Simulation summary

r2SCAN+U predicts that β-manganese dioxide in P4₂/mnm, #136 has an atomic volume of 9.2 Å^3/atom. Measurements on it find a volume of 9.21 Å³/atom (diffraction).

DFT-r2SCAN predicts that KN₃NpO₁₁ in C2/c, #15 has an atomic volume of 14.3 Å^3/atom.

DFT-r2SCAN predicts that BaLaMgNbO₆ in F4̄3m, #216 has an atomic volume of 13.0 Å^3/atom.

DFT-r2SCAN gives Rh₂As (rhodium arsenide) in Pnma, #62 an atomic volume of 14.3 Å^3/atom.

DFT-r2SCAN predicts that Ba₄Bi₂O₉ (barium bismuth oxide) in P1̄, #2 has an atomic volume of 17.5 Å^3/atom.

DFT-r2SCAN gives DyGa6 in P4/nbm an atomic volume of 18.8 Å^3/atom.

r2SCAN+rVV10 predicts that TlHgCl₃ (thallium mercury chloride) in Pnma, #62 has an atomic volume of 26.8 Å^3/atom.

DFT-r2SCAN predicts that AgF₆Se in Fm3̄m, #225 has an atomic volume of 17.8 Å^3/atom.

r2SCAN+rVV10 gives CaSn4Te5 in I4/mmm an atomic volume of 31.9 Å^3/atom.

r2SCAN+U predicts that FeGaRuO₆ (iron gallium ruthenium oxide) in P3̄1c, #163 has an atomic volume of 10.2 Å^3/atom.

DFT-r2SCAN gives GeMgN₄Sr₃ in Pnna, #52 an atomic volume of 16.4 Å^3/atom. Experiment gives it a volume of 16.37 Å³/atom (diffraction).

r2SCAN+rVV10 gives HgCdSe2 in Cm an atomic volume of 28.7 Å^3/atom.